crystal; symmetry; method; mean atomic volume [Å³/atom]; measured
C10H8Cl2CuN2; C2/c; r²SCAN+rVV10; 11; volume 11.10 Å³/atom (293 K, diffraction)
BaHoAgSe2S; Cmcm, orthorhombic; r²SCAN+rVV10; 25; -
Ta3WMn4; Pmmm, orthorhombic; r2SCAN; 14; -
Ti3CuC; Cmcm, orthorhombic; r2SCAN; 14; -
Y3Mg3CuAgAl; P-6, hexagonal; r2SCAN; 23; -
Li3Cr2O5; P-1, triclinic; r²SCAN+U; 9; -
Y4AuS2; Cmcm, orthorhombic; r2SCAN; 24; -
C8H13NO3; P-1, triclinic; r²SCAN+rVV10; 8; -
Cs(H2SeO3)(HSeO3); P1; r2SCAN; 14; -
Nb4GeC2As; P-6m2, hexagonal; r2SCAN; 14; -
Ca5C2Se; Cm, monoclinic; r2SCAN; 29; -
CaMgAu6; Pmm2; r2SCAN; 19; -
AgAuTe2; P4/mmm; r2SCAN; 24; -
EuNi2B2C; I4/mmm; r2SCAN; 11; -
C17H17N3OS; P-1, triclinic; r²SCAN+rVV10; 9; -
Mg2GaAl2; Cmmm, orthorhombic; r2SCAN; 18; -